Within PBEsol, triclinic CuWO4 (space group P-1, no. 2) (remark: not the ground state) is found to have a density of states within about 0.4 eV of the Fermi level of 0.209 states/eV per atom, a spin polarisation near the Fermi level of -23.67 % and a largest spin moment on one atom of 0.607 μB. Experiment gives it an ordered moment of 0.67 μB (for Cu).